{"formula": "Rb3CoO3(O2)", "sg": "P21/m, no. 11", "xc": "r2SCAN+U", "ΔHf [eV atom⁻¹]": -1.22}
{"formula": "Li10Hg2O7", "sg": "Fmm2, no. 42", "xc": "r²SCAN", "ΔHf [eV atom⁻¹]": -1.66}
{"formula": "CaMnO3", "sg": "Imma, no. 74", "xc": "r2SCAN+U", "ΔHf [eV atom⁻¹]": -2.53, "observed": "CaMnO3 (Pnma): formation enthalpy = -1238 kJ/mol (powder)"}
{"formula": "Gd2Pd5S8", "sg": "P-4m2, no. 115", "xc": "r²SCAN", "ΔHf [eV atom⁻¹]": -1.07}
{"formula": "Mn3ZnC", "sg": "Pm-3m", "xc": "r²SCAN", "ΔHf [eV atom⁻¹]": -0.12}
{"formula": "LiSiBO4", "sg": "R3, no. 146", "xc": "r²SCAN", "ΔHf [eV atom⁻¹]": -2.74}
{"formula": "SrThBr6", "sg": "R-3, no. 148", "xc": "r2SCAN+rVV10", "ΔHf [eV atom⁻¹]": -2.09}
{"formula": "TiCCl5F3", "sg": "P-1, no. 2", "xc": "r2SCAN+rVV10", "ΔHf [eV atom⁻¹]": -1.72}
{"formula": "MgNiO3", "sg": "R-3, no. 148", "case": "treated as non-magnetic", "xc": "r²SCAN", "ΔHf [eV atom⁻¹]": -1.74}
{"formula": "K3BP2", "sg": "C2/c, no. 15", "xc": "r²SCAN", "ΔHf [eV atom⁻¹]": -0.53}
{"formula": "SrGe(BO3)2", "sg": "R-3c, no. 167", "case": "treated as non-magnetic", "xc": "r²SCAN", "ΔHf [eV atom⁻¹]": -2.59}
{"formula": "ordered Cs0.5Rb0.5Sn", "sg": "C2/c, no. 15", "xc": "r²SCAN", "ΔHf [eV atom⁻¹]": -0.39}
{"formula": "As8S9Cl2", "sg": "Cm, no. 8", "xc": "r2SCAN+D4", "ΔHf [eV atom⁻¹]": -0.24}
{"formula": "TiMn2", "sg": "P63/mmc", "xc": "PBE", "ΔHf [eV atom⁻¹]": -0.26, "observed": "formation enthalpy = -86.75 kJ/mol, or -0.2997 eV/atom (298 K, drop calorimetry)"}
{"formula": "LiTlSe2", "sg": "P-3m1, no. 164", "xc": "HSEsol", "ΔHf [eV atom⁻¹]": -0.60}
{"formula": "double perovskite Cs2NaSbCl6", "sg": "Fm-3m, no. 225", "xc": "PBE", "ΔHf [eV atom⁻¹]": -1.60}
{"formula": "LuSeCl", "sg": "Pmmn", "xc": "r²SCAN", "ΔHf [eV atom⁻¹]": -2.30}
{"formula": "Ca2MnTcO6", "sg": "P21/m", "xc": "r2SCAN+U", "ΔHf [eV atom⁻¹]": -2.53}
{"formula": "Ba3AcFe4O12", "sg": "Im-3m, no. 229", "xc": "r2SCAN+U", "ΔHf [eV atom⁻¹]": -2.36}
{"formula": "MnPd3N", "sg": "Pm-3m", "xc": "r²SCAN", "ΔHf [eV atom⁻¹]": 0.02}
{"formula": "Zr3Os3AlSi2", "sg": "P-62m, no. 189", "xc": "r²SCAN", "ΔHf [eV atom⁻¹]": -0.83}
{"formula": "ZrMn2Pt3Sb3", "sg": "C222", "xc": "r²SCAN", "ΔHf [eV atom⁻¹]": -0.77}
{"formula": "BaAu2O4", "sg": "Fmmm, no. 69", "case": "treated as non-magnetic", "xc": "r2SCAN+rVV10", "ΔHf [eV atom⁻¹]": -1.14}
{"formula": "Sc2Cr4Al3C3", "sg": "C2/m, no. 12", "case": "treated as non-magnetic", "xc": "r²SCAN", "ΔHf [eV atom⁻¹]": -0.36}
{"formula": "hexagonal LaBr3", "sg": "P63/m, no. 176", "xc": "r2SCAN+rVV10", "ΔHf [eV atom⁻¹]": -2.30, "observed": "formation enthalpy = -907.2 kJ/mol"}
{"formula": "Pt7Pb", "sg": "I4/mmm", "xc": "r²SCAN", "ΔHf [eV atom⁻¹]": -0.02}
{"formula": "tetragonal CsN3", "xc": "r²SCAN", "ΔHf [eV atom⁻¹]": -0.20, "observed": "formation enthalpy = -9.92 kJ/mol"}
{"formula": "Sb2O3", "sg": "C2/c, no. 15", "xc": "r²SCAN", "ΔHf [eV atom⁻¹]": -1.39, "observed": "Sb4O6 (solid I): formation enthalpy = -1417.1 kJ/mol (298 K)"}
{"formula": "TaFeP", "sg": "Pnma, no. 62", "xc": "r²SCAN", "ΔHf [eV atom⁻¹]": -0.73}
{"formula": "ThIrCl", "sg": "P-3m1, no. 164", "xc": "r2SCAN+rVV10", "ΔHf [eV atom⁻¹]": -1.54}
{"formula": "orthorhombic SnWO4", "xc": "r²SCAN", "ΔHf [eV atom⁻¹]": -2.02, "observed": "SnWO4 (phase not stated): formation enthalpy = -1163 kJ/mol (298 K)"}
{"formula": "BaZr(BO3)2", "sg": "P-31c", "xc": "r²SCAN", "ΔHf [eV atom⁻¹]": -3.17}